Calculations on Sb substituting for Pb (site 1 of 2) in Pb3SnSe4 in Pmn21 (1 in 12) with r²SCAN yield a lattice constant a of 12.34 Å, a lattice constant b of 6.173 Å, a lattice constant c of 6.173 Å, a mean distance from the doped site to its 6 nearest neighbours of 3.045 Å and a change in volume per atom of -0.118 %.

With HSE, we obtain for Te<sub>Mg</sub> (4-fold site) in magnesium orthosilicate in #36 (site fraction 1/20) a lattice constant a of 2.776 Å, a lattice constant b of 9.420 Å, a lattice constant c of 9.526 Å and a change in volume per atom of 2.910 %.

With r²SCAN, we obtain for Pb<sub>Pd</sub> (site 1 of 2) in D022 VPd<sub>3</sub> in #139 (site fraction 1/24) a lattice constant a of 3.895 Å, a lattice constant c of 7.791 Å, a mean distance from the doped site to its 12 nearest neighbours of 2.823 Å and a change in volume per atom of 2.263 %.

Calculations on Co<sub>Cu</sub> in As1 Cu2 Ni1 S4 in #121 (site fraction 1/8) with r²SCAN yield a lattice constant a of 5.234 Å, a lattice constant c of 10.36 Å, a mean distance from the doped site to its 4 nearest neighbours of 2.124 Å and a change in volume per atom of -0.298 %.

With r²SCAN, we obtain for CdSn4Te5 in I4/mmm a lattice constant a of 4.472 Å, a lattice constant c of 31.43 Å, a density of 6.474 g/cm³, a mean distance to the nearest neighbour of 3.104 Å and a shortest distance between two atoms of 3.047 Å.

Calculations on MAX-phase niobium gallium carbide with r²SCAN yield a lattice constant a of 3.141 Å, a lattice constant c of 13.53 Å, a density of 7.686 g/cm³, a mean distance to the nearest neighbour of 2.344 Å and a mean distance from C to its 6 nearest neighbours of 2.184 Å. As measured, Nb2GaC (P63/mmc) has a = 3.131 Å (Cr2AlC type) and a density of 7.73 g/cm³.

With r²SCAN, we obtain for Cd substituting for In in In2GeSiO7 in Cm (1 in 6) a lattice constant a of 6.707 Å, a lattice constant b of 8.763 Å, a lattice constant c of 4.833 Å, a mean distance from the doped site to its 6 nearest neighbours of 2.315 Å and a change in volume per atom of 1.127 %.

With GGA-PBEsol, we obtain for Al1 Co2 Ge2 in #164 a lattice constant a of 4.022 Å and a lattice constant c of 4.712 Å.

With r²SCAN, we obtain for La3 O6 Sc1 in #148 a lattice constant a of 10.01 Å and a lattice constant c of 11.43 Å.

With r²SCAN, we obtain for As<sub>Se</sub> (site 1 of 3) in ordered Mg<sub>0.4</sub>Cd<sub>0.6</sub>Se in #119 (site fraction 1/25) a lattice constant a of 4.277 Å, a lattice constant c of 30.38 Å, a mean distance from the doped site to its 4 nearest neighbours of 2.593 Å and a change in volume per atom of -0.015 %.

With r²SCAN, we obtain for Fe1 Mn3 Ni12 in #65 a lattice constant a of 7.080 Å, a lattice constant b of 14.16 Å and a lattice constant c of 3.539 Å.

With r²SCAN, we obtain for Co4 Fe3 in #166 a lattice constant a of 4.000 Å and a lattice constant c of 17.17 Å.

Calculations on Zn substituting for Ag in Ag2HgSe2 in P-1 (1 in 14) with r²SCAN yield a lattice constant a of 4.340 Å, a lattice constant b of 4.375 Å, a lattice constant c of 6.776 Å, a mean distance from the doped site to its 2 nearest neighbours of 2.321 Å and a change in volume per atom of -1.454 %.

With r²SCAN, we obtain for Ge2 Ni3 Zr1 in #194 a lattice constant a of 3.958 Å, a lattice constant c of 12.17 Å, a density of 8.296 g/cm³, a mean distance to the nearest neighbour of 2.431 Å and a shortest distance between two atoms of 2.292 Å.

With r²SCAN, we obtain for Ga<sub>In</sub> in In1 Ru3 Y4 in #123 (site fraction 1/4) a lattice constant a of 4.873 Å, a lattice constant c of 7.074 Å, a mean distance from the doped site to its 14 nearest neighbours of 3.224 Å and a change in volume per atom of -1.015 %.

Calculations on H3 Na1 O3 Zn1 in #106 with HSE yield a lattice constant a of 10.79 Å, a lattice constant c of 5.409 Å, a density of 2.940 g/cm³, a mean distance to the nearest neighbour of 1.266 Å and a shortest distance between two atoms of 0.966 Å. As measured, H3 Na1 O3 Zn1 (P42bc) has a = 10.831, c = 5.33 Å (X-ray structure analysis).

Calculations on Fe1 Pd3 in #194 with r²SCAN yield a lattice constant a of 5.498 Å and a lattice constant c of 4.399 Å.

With r²SCAN, we obtain for Ca2Ni2GaC in Immm a lattice constant a of 3.995 Å, a lattice constant b of 6.080 Å and a lattice constant c of 8.789 Å.

With r²SCAN, we obtain for Bi1 Ga1 Sn1 in #107 a lattice constant a of 3.475 Å, a lattice constant c of 12.86 Å, a density of 8.501 g/cm³, a mean distance to the nearest neighbour of 3.092 Å and a shortest distance between two atoms of 3.052 Å.

Calculations on Zn substituting for Al (site 3 of 4) in Al6PAs5 in Cm (1 in 18) with GGA-PBEsol yield a lattice constant a of 6.926 Å, a lattice constant b of 11.95 Å, a lattice constant c of 6.911 Å, a mean distance from the doped site to its 4 nearest neighbours of 2.426 Å and a change in volume per atom of -0.199 %.

With r²SCAN, we obtain for Zr<sub>V</sub> (15-fold site) in Cr7 V6 in #166 (site fraction 1/24) a lattice constant a of 4.704 Å, a lattice constant c of 25.85 Å, a mean distance from the doped site to its 15 nearest neighbours of 2.880 Å and a change in volume per atom of 1.280 %.

With GGA-PBEsol, we obtain for Al2 Fe3 Si1 in #194 a lattice constant a of 4.781 Å and a lattice constant c of 7.270 Å.

With GGA-PBEsol, we obtain for TaNi5 in F-43m a lattice constant a of 6.501 Å.

Calculations on Ge<sub>B</sub> in B1 In3 N4 in #215 (site fraction 1/8) with r²SCAN yield a lattice constant a of 4.671 Å, a mean distance from the doped site to its 4 nearest neighbours of 1.882 Å and a change in volume per atom of 1.928 %.